Formula  Symmetry  Case  Functional  Remark  Result  measured
PbZnS2  Pmn21  -  DFT (PBEsol)  -  hole mass (harmonic mean over directions) 0.787 m_e  -
ordered Sn0.1Si0.4Ge0.5  R3m  -  DFT (PBEsol)  -  density of states within about 0.2 eV of the Fermi level 0.079 states/eV per atom  -
CsLiMnTe2  I-4m2  -  WC  not the ground state  magnetic moment 1.00 μB per atom  -
HgGaAlS3Se  P1  -3% biaxial strain in the (010) plane, other dimensions held  HISS  -  computed smallest direct gap 3.092 eV  -
YHfZr2N  P4/mmm  -  PET-MAD-S 1.6 (machine-learned potential)  -  volume 19.8 Å³ per atom  -
GeBiTe3  R-3  on the lattice of GeSbTe3  HSE12s  -  computed smallest direct gap 0.475 eV  -
delafossite CuInO2  R-3m  +2.4% shear strain between [11-20] and [1-100]  DFT (PBEsol)  without LO-TO splitting  highest zone-center phonon 656 cm⁻¹  unstrained CuInO2 (3-layer polytype, R-3m): highest zone-centre phonon 678 cm⁻¹ (powder, Raman)
Ru2Rh  I4/mmm  -  r²SCAN+SOC  -  density of states within about 0.2 eV of the Fermi level 0.944 states/eV per atom; mean Fermi velocity 5.444 10⁵ m/s  -
Ti2NbRuAl4  Pmmm  -  hybrid DFT (HSE06)  -  density of states within about 0.2 eV of the Fermi level 0.452 states/eV per atom  -
AgZn3InS5  P1  at 3 GPa  hybrid DFT (HSE06)  -  computed smallest direct gap 2.571 eV  -
Hf2V3NbN6  P-6m2  -  r²SCAN+rVV10  doubtful: it includes the strain energy of another functional's geometry  formation energy -1.43 eV per atom  -
BaMgOPo  P63mc  -  DFT (PBEsol)  without LO-TO splitting  highest zone-center phonon 615 cm⁻¹  -
NiAs-type ScTe  -  +2% uniaxial strain along [1-100], other dimensions held  LAK  doubtful  mean Fermi velocity 2.947 10⁵ m/s  -
AlGaB2Sb3As  Pm  -  DFT (PBEsol)  -  volume 21.6 Å³ per atom  -
SrCaPt2Zn  Imm2  -  DFT (r2SCAN)  -  formation energy -0.89 eV per atom  -
YZrAl  P4/nmm  -  OFR2  -  density of states within about 0.2 eV of the Fermi level 1.014 states/eV per atom  -
Zn2SiO4  I-42m  -  rigid-ion Morse (force field)  -  shear modulus (Hill average) 28.71 GPa; Young's modulus (Hill average) 79.36 GPa; elastic constant C11 130.7 GPa; elastic constant C12 96.73 GPa; elastic constant C13 107.0 GPa; elastic constant C33 130.8 GPa  -
Sr2SnS3Se  Ama2  -  DFT (r2SCAN)  -  electron effective mass 0.44 electron masses  -
SrSn3S4  R-3m  -  DD-RSH-CAM  -  computed band gap 0.49 eV  -
TaFeAuAl  F-43m  -  mBEEF  not the ground state  density of states within about 0.2 eV of the Fermi level 0.488 states/eV per atom; mean Fermi velocity 4.492 10⁵ m/s; spin polarisation near the Fermi level -44.09 %; largest spin moment on one atom 1.986 μB  -
CsRbInGaO4  I-4  -  DFT (PBEsol)  -  volume 18.4 Å³ per atom  -
solid hydrogen peroxide (HO)  -  -  r²SCAN+D3(BJ)  -  lowest optical phonon at the zone centre (negative if imaginary) 96.83 cm⁻¹  -
Ag3VTe4  P-43m  -1% biaxial strain in the (110) plane  DFT (PBEsol)  -  volume 30.6 Å³ per atom  -
Ni2Cu2InSn  I4mm  -  DFT (r2SCAN)  -  density 9.053 g/cm³; mean distance to the nearest neighbour 2.527 Å; lattice constant a 3.650 Å; lattice constant c 13.16 Å; mean distance from the Ni site to its 9 nearest neighbours 2.571 Å  -
Ta5Zr  Cmmm  -  DFT (PBEsol)  -  lowest optical phonon at the zone centre (negative if imaginary) 58.19 cm⁻¹  -
MgHg4STe4  Imm2  -  N12  without LO-TO splitting  highest zone-center phonon 289 cm⁻¹  -
cubic BaZrO3  -  -  r²SCAN+D3(BJ)-ATM  -  highest zone-centre vibration of the computed cell 807.8 cm⁻¹  -
Ta3MoSi2  Cmmm  -  DFT (r2SCAN)  -  lowest optical phonon at the zone centre (negative if imaginary) 89.20 cm⁻¹  -
C15b ZrNi5  -  -  r²SCAN+rVV10  -  magnetic moment 0.25 μB per atom  -
Cs2K2ZnBi2  R-3m  -  SOGGA  -  computed band gap 0.55 eV  -
V2AuCu  P4mm  -  DFT (r2SCAN)  doubtful  phonon-limited resistivity at 300 K 80.9 μΩ cm  -
In3PSb2  I-4m2  -  OFR2  -  volume 31.3 Å³ per atom  -